Simulation summary

1. Al2TeSe4 (I4/m), -3% uniaxial deformation along [110]: LDA volume 24.1 Å³/atom
2. CuAuCs4As2 (C2/m), +0.75% uniaxial deformation along [100]: r²SCAN+rVV10 volume 34.4 Å³/atom
3. Bi3SbSe2Te4 (R3m), +0.75% uniaxial deformation along [1-100]: GFN1-xTB (tight binding) volume 28.7 Å³/atom
4. Al2InAg3Se6 (I-4): r²SCAN volume 25.7 Å³/atom
5. β-ZrSi (Cmcm): PET-MAD-S 1.6 (machine-learned potential) volume 17.7 Å³/atom [measured: volume = 17.49 Å³/atom (diffraction)]
6. Ga2CuAuO4 (P-6m2), at p = 4 GPa: r²SCAN volume 11.2 Å³/atom
7. Zn6SeS5 (P-62m): HSE volume 17.0 Å³/atom
8. In4Ga2As3Sb3 (P3m1): PET-OMat-S (machine-learned potential) volume 31.2 Å³/atom
9. ZnBeSi2Sb4 (I-4): r²SCAN+SOC volume 26.0 Å³/atom
10. YBiOS2 (Ima2): SevenNet-0 (machine-learned potential) volume 20.9 Å³/atom
11. SnIn5Sb3Te (P1): GGA-PBEsol volume 35.1 Å³/atom
12. MnCoB (Fmmm): r²SCAN+rVV10 volume 8.8 Å³/atom
13. dehydroxylated pyrophyllite (Al2Si4O11) (P-1), +0.75% biaxial strain in the (001) plane: HSE06+D3(BJ) volume 12.9 Å³/atom [measured: unstrained Al2Si4O11 (P-1): volume = 13.06 Å³/atom (diffraction)]
14. HgW8 (I4/mmm), +1.2% uniaxial deformation along [001]: SG4 volume 16.3 Å³/atom
15. AlZnTa2 (Amm2): r²SCAN volume 16.2 Å³/atom
16. Ba3S2Te (P-3m1): AM05 volume 35.3 Å³/atom
17. HgMgSi2Sb4 (I-4): GGA-PBEsol volume 29.9 Å³/atom
18. CdAg2GeS2Te2 (Fmm2): GGA-PBEsol volume 26.4 Å³/atom
19. Al4InP5 (Imm2): GGA-PBEsol volume 21.3 Å³/atom
20. rocksalt TiC: r²SCAN volume 10.2 Å³/atom [measured: volume = 10.13 Å³/atom (diffraction)]
21. Sc2SiTe (R-3m): HSE volume 23.0 Å³/atom
22. PF5 (P6_3/mmc), at p = 1.5 GPa: r²SCAN+D3(BJ) (remark: doubtful: two programs disagree under rVV10) volume 11.8 Å³/atom
23. BTe (Fmm2): PET-MAD-S 1.6+D3(BJ) (machine-learned potential) volume 20.9 Å³/atom
24. Ga3Ni2Co (P4/mmm), at p = 4 GPa: OFR2 volume 11.4 Å³/atom
25. tetragonal ZrOS (P4/nmm): PET-OMAD-S (machine-learned potential) volume 13.4 Å³/atom [measured: ZrOS (P213): volume = 15.40 Å³/atom (diffraction)]
26. FeBi3O (Pm-3m): GGA-PBEsol (remark: not the ground state) volume 22.5 Å³/atom
27. marcasite-type RuSb2 (Pnnm): r²SCAN volume 21.5 Å³/atom [measured: volume = 21.05 Å³/atom (diffraction)]
28. Al2MnCr3 (P4mm): LDA volume 11.6 Å³/atom
29. LuN (F-43m): r²SCAN volume 16.6 Å³/atom [measured: LuN (Fm-3m): volume = 13.53 Å³/atom (diffraction)]
30. Ir3Ni5Ta4 (C2/m): r²SCAN volume 13.8 Å³/atom
31. SnNi (P6_3/mmc): r²SCAN volume 17.0 Å³/atom [measured: volume = 18.18 Å³/atom (diffraction)]
32. AlB2-type WB2: OFR2 volume 8.8 Å³/atom [measured: volume = 8.03 Å³/atom (diffraction)]